Calculated properties

Calculations on ZrGeO4 in Cmmm with revPBE0 yield a calculated energy band gap of 3.93 eV.
Calculations on NbRu2Al in P4/mmm with r2SCAN yield a D(E) averaged from about 0.4 eV below to about 0.4 eV above E_F of 0.178 states/eV per atom.
Calculations on NbWC2 in Pmc21 (superlattice with 2/2 periodicity) with r2SCAN yield a mean interatomic distance between niobium and its 6 nearest neighbouring atoms of 2.266 Å.
With HSE06, we obtain for NiAs-type SnCu in P63/mmc a cell volume per atom of 18.9 Å³/atom. As measured, it has a volume of 19.33 Å³/atom (diffraction).